Computed values

Na2SrCaSb2 in P-4m2, 2 + 2 superlattice; HSE06; volume 35.2 Å³ per atom
zinc-blende ZnSe in F-43m; Stillinger-Weber (force field); volume 22.8 Å³ per atom; vs experimental value: volume 22.55 Å³/atom (diffraction)
Hf4Co2NiPd in Pmm2, 2 + 2 superlattice; PBEsol; density of states within about 0.4 eV of the Fermi level 0.722 states/eV per atom
TaRhCoCd in No. 119; PBEsol; reflectance at 589 nm 55.46 %; refractive index at 589 nm 3.286; extinction coefficient at 589 nm 3.338; refractive index at 193 nm 1.182
Sc₂AsS in No. 166; rMS-RPBEl (remark: doubtful: it includes the strain energy of another functional's geometry); formation energy -1.64 eV per atom
Pd2AlGa in P4/mmm, 1 + 1 superlattice; HSE06; density of states within about 0.4 eV of the Fermi level 0.270 states/eV per atom; shear modulus (Hill average) 44.09 GPa; Young's modulus (Hill average) 121.0 GPa; Poisson's ratio (Hill average) 0.373; longitudinal speed of sound in a polycrystal 4.933 km/s; transverse speed of sound in a polycrystal 2.221 km/s
NaSrHgBi in F-43m; PBEsol (remark: doubtful); hole mass (harmonic mean over directions) 0.259 m_e
ordered Cs₀.₅K₀.₅BaSb in No. 164, (1,1) superlattice; r2SCAN; hole mass (harmonic mean over directions) 0.205 m_e; shear modulus (Hill average) 14.29 GPa; Young's modulus (Hill average) 35.39 GPa; Poisson's ratio (Hill average) 0.238; longitudinal speed of sound in a polycrystal 2.985 km/s; transverse speed of sound in a polycrystal 1.750 km/s
Hf3Zr3Ru4Ir2 in Pmma, 2 + 2 superlattice; v2-sregTM; theoretical band gap 0.00 eV
BaAuP in No. 119; HSE06; theoretical band gap 0.00 eV
BaAg₂ZnSi in No. 44; M11-L; density of states within about 0.4 eV of the Fermi level 0.356 states/eV per atom
TiAu₂ in No. 191; LAK; density of states within about 0.4 eV of the Fermi level 0.675 states/eV per atom
ordered Cd₀.₇₅Mg₀.₂₅Se₀.₅S₀.₅ in No. 160, (2,2) superlattice; TM; electron effective mass 0.14 electron masses
LaYAl₂O₆ in No. 123, (1,1) superlattice; TASK; theoretical band gap 4.51 eV
FePtAuCu in No. 119; r2SCAN; density of states within about 0.4 eV of the Fermi level 0.585 states/eV per atom; spin polarisation near the Fermi level -62.89 %; largest spin moment on one atom 3.385 μB
CoNiCu₂ in No. 44; PBEsol; lattice constant a 2.456 Å; lattice constant b 8.269 Å; lattice constant c 4.281 Å; density 9.348 g/cm³; mean distance to the nearest neighbour 2.456 Å; mean distance from Cu to its 12 nearest neighbours 2.487 Å